First-principles data

NaCl-type KBr
functional: SCAN
bulk modulus: 17 GPa
experiment: bulk modulus = 14.8 GPa

half-Heusler HfCoSb in F-43m
functional: HSE06+D3
bulk modulus: 174 GPa

tetragonal ErVO4 in I41/amd
functional: B3LYP
remark: 4f levels left out
calculated band gap: 4.8 eV

tetragonal PbWO4
functional: vdW-DF3-opt2
elastic constant C33: 94.7 GPa
elastic constant C44: 25.6 GPa
elastic constant C66: 41.7 GPa

orthorhombic CsLu7Se11 in Cmce
functional: PBE0
calculated least direct gap: 3.16 eV

downeyite (SeO2)
functional: SCAN
lattice constant a: 8.388 Å
lattice constant c: 5.083 Å
experiment: a = 8.364, c = 5.064 Å (tetragonal)

delafossite CuAlO2 in R-3m
functional: revPBE
lattice constant a: 2.903 Å
lattice constant c: 17.205 Å
experiment: a = 2.857, c = 16.939 Å (delafossite)

rhombohedral NaInO2 in R-3m
functional: r2SCAN+rVV10
lattice constant a: 3.231 Å
lattice constant c: 16.211 Å
experiment: a = 3.235 Å (rhombohedral delafossite, hexagonal setting)